Simulation summary

At the r2SCAN+rVV10 level, AuCsO (I4/mmm, #139) shows a ΔE_f of -0.95 eV atom⁻¹.
Experimentally, H2MoO4(H2O)1 (P21/c) has a density of 3.124 g/cm³ (given as specific gravity). According to r2SCAN+D4, MoO2(OH)2·H2O (C2, #5) has a crystallographic density D_x of 2.85 g/cm³ and a formation energy with respect to competing phases of 30 meV atom⁻¹.
At the r2SCAN meta-GGA level, Na3Nb(O2)4 (I-42m) shows a computed bandgap energy of 3.24 eV.
According to r2SCAN meta-GGA, NiKAs (Pnma, #62) has a magnetization M of 0.15 μB/atom.
According to r2SCAN+U, CoO2H (Pnma, #62) (NM calculation) has a ΔE_f of -1.17 eV atom⁻¹.
At the G0W0 with spin-orbit coupling level, AuRbF4 (I4/mcm, #140) shows a computed bandgap energy of 6.96 eV.
Experimentally, CoY (amorphous) has a saturation moment per atom of 0.3 μB (film, 4.2 K). According to r2SCAN meta-GGA, CoY (R-3m, #166) has a magnetization M of 0.00 μB/atom.
Experimentally, CdSiO3 (P21/c) has a volume of 12.62 Å³/atom (293 K, diffraction). According to r2SCAN meta-GGA, CdSiO3 (R-3, #148) has an average volume per atom of 10.3 Å^3/atom.
At the r2SCAN meta-GGA level, TlTiB2O5F (Cc) shows an average volume per atom of 13.3 Å^3/atom.
At the HSE06 hybrid DFT level, RaIBr (F-43m, #216) shows a computed bandgap energy of 5.06 eV.
According to r2SCAN+rVV10, WBeCa2N4 (I-4, #82) has a ΔE_f of -1.13 eV atom⁻¹.
According to HSE06 hybrid DFT, SbF3 (R3m, #160) has a computed smallest valence-to-conduction band separation at the same k-point of 6.93 eV.